Simulation summary

Task: estimate the r2SCAN+rVV10 result for arsenopyrite-type FeAsSe(010) (t_film = 5.8 Å).
Answer: E_vac − E_VBM 4.98 eV

Task: estimate the HSE06 result for Ba3SbClBr2 in P4/mmm.
Answer: cell parameter a 6.715 Å, cell parameter along the c axis 6.803 Å, mass per unit volume 3.946 g/cm3, mean nearest-neighbour (NN) spacing 3.358 Å and average distance from Sb to its 6 nearest neighbors 3.372 Å

Task: estimate the PBEsol result for a (110) film of V3W6Cr2 (about 8 Å thick (on the ordered crystal's own axes)).
Answer: electronic density of states near the Fermi level (within about 0.2 eV) 0.862 states/eV per atom

Task: estimate the r2SCAN result for a neutral Br vacancy (6-fold site) in Rb2GeClBr3 in Immm (35-atom cell, from the pure elements) (remark: doubtful: it includes the strain energy of another functional's geometry).
Answer: formation enthalpy 2.88 eV

Q: What does vdW-DF2 give for As substituting for S (site 1 of 8) in Hf2ZrNbS8 in P3m1 (1 in 24) (remark: doubtful: it includes the strain energy of another functional's geometry)?
A: The substitutional energy is 3.10 eV.

Task: estimate the r2SCAN result for Sr2BeP2(100) in Cmc21 (t_film = 3.9 Å).
Answer: E_vac − E_VBM 4.29 eV

Task: estimate the HSE06 result for Sn substituting for Si in Ta2Si in I4/mcm (1 in 8).
Answer: electronic density of states near the Fermi level (within about 0.4 eV) 0.443 states/eV per atom

Task: estimate the r2SCAN+rVV10 result for Sr2LuBiO6 in C2/m.
Answer: calculated widest DOS gap near the Fermi level E_F 2.387 eV and calculated HOMO-LUMO energy gap ΔE_HL 2.387 eV

Task: estimate the r2SCAN0 result for ScMnO3 in P21/c (remark: not the ground state).
Answer: calculated widest DOS gap near the Fermi level E_F 3.632 eV, calculated HOMO-LUMO energy gap ΔE_HL 3.632 eV and largest atomic spin magnetic moment 3.812 μB
Measurements on ScMnO3 (hexagonal YMnO3 type, P63cm) find an ordered moment of 4 μB (for Mn, approximate, neutron diffraction).

Task: estimate the PBEsol result for BaCa2Au2 in Cmc21.
Answer: bulk elastic modulus 36 GPa

Task: estimate the LDA result for CaCuIn2 in Cmcm.
Answer: V/N 20.7 A^3/atom
Experimentally, it has a volume of 22.09 Å³/atom (diffraction).

Q: What does r2SCAN give for Ba2Nb13ZnO18 in Fmm2?
A: The electronic density of states near the Fermi level (within about 0.4 eV) is 0.274 states/eV per atom.

Task: estimate the r2SCAN result for P substituting for Se in Se in Pm-3m (1 in 32).
Answer: cell parameter a 2.806 Å, mean dopant–neighbour distance over the 6 closest atoms 2.653 Å and relative variation of the volume per atom -0.890 %

Q: What does PBEsol give for Y6AsN2S2(110) in C2/m (t_film = 10.6 Å)?
A: The electron work function is 2.76 eV.

Task: estimate the r2SCAN+rVV10+SOC result for La2Ni3IrSn4 in P-4m2.
Answer: electronic density of states near the Fermi level (within about 0.4 eV) 0.613 states/eV per atom

Q: What does HSE06 give for HfZrCN(100) in I-4m2 (t_film = 4.6 Å) (remark: doubtful: it includes the strain energy of another functional's geometry)?
A: The surface energy σ is 1.80 J m-2.

Q: What does LDA give for rock-salt gallium(II) telluride(110) in Fm-3m (t_film = 10.2 Å) (remark: doubtful: it includes the strain energy of another functional's geometry)?
A: The surface energy σ is 0.59 J m-2.

Q: What does r2SCAN give for CsRbOsO4(100) in I-4 (t_film = 6.6 Å)?
A: The surface energy σ is 0.17 J m-2.

Task: estimate the HSE06 result for neutral Zn(Cd) (site 2 of 2) in CdZnSeTe in I212121 (supercell size: 32 atoms, reference: pure elements).
Answer: formation enthalpy -0.08 eV

Task: estimate the HSE06 result for Al(Hg) in HgZnSTe in P-4m2 (25% Al-doped).
Answer: calculated widest DOS gap near the Fermi level E_F 0.710 eV and calculated HOMO-LUMO energy gap ΔE_HL 0.000 eV

Q: What does N12-SX give for a sheet of Si2Te?
A: The calculated widest DOS gap near the Fermi level E_F is 0.402 eV and the calculated HOMO-LUMO energy gap ΔE_HL is 0.402 eV.

Task: estimate the HSE06 result for In5AlAs2P4 in P1.
Answer: calculated band gap 1.51 eV

Q: What does SevenNet-l3i5 (machine-learned potential) give for YCuAs2(100) in I4/mmm (t_film = 7.7 Å)?
A: The surface energy σ is 0.82 J m-2.

Task: estimate the SevenNet-l3i5+D3(BJ) (machine-learned potential) result for neutral Vac(Zn) in ZnN2O6 in Pa-3 (supercell size: 36 atoms, reference: pure elements).
Answer: formation enthalpy 4.67 eV

Q: What does HSE06+D3(BJ) give for a two-dimensional structure of Sb2S3 (antimony sulfide) in P21/m (thickness 1 layer) (remark: doubtful: it includes the strain energy of another functional's geometry)?
A: The ΔE_f is -0.16 eV per atom.

Q: What does LDA give for neutral Vac(Sr) (site 2 of 2) in Sr3GeSe4 in Pmn21 (supercell size: 32 atoms, reference: pure elements) (remark: doubtful: it includes the strain energy of another functional's geometry)?
A: The formation enthalpy is 5.86 eV.

Q: What does LDA give for Ta4W4Mo3(110) in C2/m (t_film = 8.9 Å)?
A: The electron work function is 4.38 eV.

Task: estimate the r2SCAN-L result for Hf7PdN8 in Cm (dopants far apart) (remark: doubtful: a label or description may not fit the structure that was computed).
Answer: electronic density of states near the Fermi level (within about 0.4 eV) 0.230 states/eV per atom

Q: What does HSE06 give for BaCuSeF(100) in P4/nmm (t_film = 6.2 Å)?
A: The surface energy σ is 0.50 J m-2.

Task: estimate the PBEsol result for Zr(Cu) in 2H β-CuCNS (1 in every 8 substituted).
Answer: net spin magnetisation per cell 3 μB and largest atomic spin magnetic moment 0.694 μB

Q: What does HSE06 give for SrPtIn4(110) in Cmcm (t_film = 8.8 Å) (remark: doubtful)?
A: The electronic density of states near the Fermi level (within about 0.2 eV) is 0.456 states/eV per atom.

Q: What does MS-B86bl give for CsAgZrF6 in P312?
A: The calculated widest DOS gap near the Fermi level E_F is 3.859 eV and the calculated HOMO-LUMO energy gap ΔE_HL is 3.859 eV.